According to DFT-PBE, GeSi2O6 in C2 has a cell volume per atom of 13.4 Å³ per atom. In the lab, InAs (wurtzite, P63mc) shows a band gap of 0.48 eV (nanostructure, 10 K, polarized photocurrent spectroscopy). According to DFT-HSE06, wurtzite indium monoarsenide has a calculated direct band gap of 0.399 eV.